Computed values

[DFT-PBEsol] BiSbSe3, sheet, +2% biaxial strain in its plane: calculated band-gap energy = 0.43 eV
[DFT-HSE06] yttrium niobate (space group P-4m2): calculated band-gap energy = 3.17 eV; vs expt.: YNbO4 (C2/c): optical gap 4.3 eV (luminescence excitation spectrum)
[DFT-PBE] LaNbO4 (space group P-4m2): calculated band-gap energy = 1.33 eV; vs expt.: LaNbO4 (C2/c): optical gap 4.35 eV (from a fit that allows for excitons, at an unstated temperature, by diffuse reflectance, on a powder)
[DFT-PBE] YCI, free-standing 2D crystal, +1% uniaxial strain along a shortest lattice vector: calculated band-gap energy = 0.00 eV